First-principles data

Calculations on Ba2SiSe3S [P21] with r2SCAN+rVV10 yield a theoretical energy band gap of 3.05 eV.

Calculations on fergusonite yttrium niobate [C2/c] with the RPA on the volume (on r2SCAN's orbitals) yield a RPA atomic volume of 12.20 Å³ per atom. In experiments on it, the volume is 12.22 Å³/atom (diffraction).

With r2SCAN, we obtain for NaTl₃F₆ [Fm-3m] an E_f of -2.21 eV per atom.

With r2SCAN, we obtain for Nd2Fe15Co2 [R-3m] a compression modulus of 131 GPa.

With r2SCAN+rVV10, we obtain for the (110) face of KGe₂N₃ [Cmc2₁] a VBM depth below vacuum of 3.93 eV.

Calculations on FeRh₄Ga₅ [P4/mmm] with r2SCAN yield a cell volume per atom of 13.4 Å³ per atom.

With GW (G₀W₀@HSE06), we obtain for BaTe4O9 [C2/c] a theoretical energy band gap of 5.35 eV.

Calculations on Cs₂Ta₃Br₉ [C2/m] with G₀W₀@HSE06 yield a minimum direct G0W0 band gap (HSE06 starting point) of 2.92 eV and a minimum direct gap minus fundamental gap (G0W0 on HSE06) of 0.04 eV.

Calculations on the (110) face of MnGa₂ [P-1] with r2SCAN yield a surface energy of 0.96 J m-2.

Calculations on TiGa₂ [I4₁/amd] with r2SCAN yield a compression modulus of 117 GPa.

With r2SCAN, we obtain for LiZrSn [P4/nmm] a calculated density of 5.78 g/cm³, an energy above the convex hull of competing phases of 53 meV per atom, a cohesive energy of the solid of 4.00 eV per atom and an electronic density of states at the Fermi level N(EF) of 0.44 per eV per atom.

With r2SCAN+rVV10, we obtain for the (111) surface of Fe5Ge2 [C2/m] an E_vac − EF of 4.36 eV.

Calculations on TiCoPt₂ [P4/mmm] with r2SCAN yield a calculated density of 14.71 g/cm³, an energy above the convex hull of competing phases of -21 meV per atom, a cohesive energy of the solid of 5.95 eV per atom and an electronic density of states at the Fermi level N(EF) of 0.25 per eV per atom.

With r2SCAN, we obtain for Li2SrCl4 [I-42d] a shear modulus μ of 11 GPa and a tensile modulus of 30 GPa.

With r2SCAN, we obtain for Sc₂Se₂S [Fddd] a shear modulus μ of 37 GPa and a tensile modulus of 91 GPa.

With AFQMC on cohesion (against r2SCAN), we obtain for KTl2ScF6 [Fm-3m] an AFQMC correction to the cohesive energy of 0.02 eV per atom.